| Crystal | Symmetry | Case | Functional | Result | experiment |
|---|---|---|---|---|---|
| ordered In0.8Ga0.2P0.2As0.8 (010) | Cm, #8 | film 8.4 angstroms in thickness | r2SCAN+rVV10 | theoretical lowest direct bandgap 1.325 eV | - |
| CaLa2ZrO6 | R-3 | - | TASK | theoretical lowest direct bandgap 5.524 eV | - |
| TaIrZn2 | I-4m2, #119 | - | HSE06 | theoretical lowest direct bandgap 1.239 eV | - |
| KBiSeTe (11-20) | R3m, #160 | film 4.4 angstroms in thickness | HISS+SOC | theoretical lowest direct bandgap 2.044 eV | - |
| Sb2SSeTe | C2/m, #12 | isolated sheet, 1L | HISS | theoretical lowest direct bandgap 1.192 eV | - |
| Sr3As2 (010) | Immm, #71 | film 6.0 angstroms in thickness | HSE06 | theoretical lowest direct bandgap 0.956 eV | - |
| Ba2CaSeO6 (110) | Fm-3m, #225 | film 11.5 angstroms in thickness | HSE06 | theoretical lowest direct bandgap 3.366 eV | - |
| ordered AlP0.5As0.5 (100) | Pca21, #29 | film 6.8 angstroms in thickness | sX-LDA | theoretical lowest direct bandgap 2.403 eV | - |
| ZnO (110) | I4/m, #87 | film 11.6 angstroms in thickness | WC | theoretical lowest direct bandgap 1.452 eV | bulk ZnO (P63mc): band gap 3.2 eV (bulk) |
| Zr3SSe5 | P31m, #157 | isolated sheet, 1L | HSEsol | theoretical lowest direct bandgap 1.935 eV | - |
| WMoS4 | Cm | sheet, 2 layers | rev-vdW-DF2 | theoretical lowest direct bandgap 1.674 eV | bulk WMoS4 (alloy, P63/mmc): smallest direct gap 1.85 eV (photoluminescence) |
| NaBH4 | P42/nmc | (110) surface, 9.0 Å film | WC | theoretical lowest direct bandgap 6.133 eV | - |
| LiScIrSb | F-43m | - | HISS | theoretical lowest direct bandgap 1.684 eV; hole effective mass mh* harmonically averaged over directions 0.252 m_0 | - |
| Ba2Ag2S2Se (001) | C2/m, #12 | film 17.8 angstroms in thickness | rev-vdW-DF2 | theoretical lowest direct bandgap 1.081 eV | - |
| AgAlSe2 (101) | P42/m, #84 | film 17.2 angstroms in thickness | HSEsol | theoretical lowest direct bandgap 3.512 eV | bulk AgAlSe2 (I-42d): band gap 2.55 eV |
| Cd3SSeTe (010) | Cc, #9 | film 11.3 angstroms in thickness | EV93 | theoretical lowest direct bandgap 1.610 eV | - |
| ordered PtS1.5Se0.5 | C2/m, #12 | - | r2SCAN+D3(BJ) | theoretical lowest direct bandgap 1.260 eV | - |
| GaAl2As3 (100) | Pmn21, #31 | film 8.0 angstroms in thickness | HSE06 | theoretical lowest direct bandgap 2.055 eV | - |
| AgHg2BSe4 (100) | I-4, #82 | film 11.5 angstroms in thickness | HSE06 | theoretical lowest direct bandgap 1.370 eV | - |
| HgPb2Br4 (110) | C2/m, #12 | film 12.7 angstroms in thickness | HSEsol | theoretical lowest direct bandgap 2.503 eV | - |
| NaSnF2Cl (110) | P21/m, #11 | film 10.0 angstroms in thickness | HISS | theoretical lowest direct bandgap 5.141 eV | - |
| Cd6SSe5 (10-10) | P31m, #157 | film 12.8 angstroms in thickness | HSE06 | theoretical lowest direct bandgap 2.219 eV | - |
| Na3Ba3As2Bi | - | film, in (10-10) orientation,, thickness ≈ 7 Å, indices referred to the ordered cell, Ca substituted for the outermost Ba | r2SCAN | theoretical lowest direct bandgap 0.514 eV | - |
| MgCuAs | P63mc, #186 | - | HSE06 | theoretical lowest direct bandgap 0.354 eV; hole effective mass mh* harmonically averaged over directions 0.163 m_0 | - |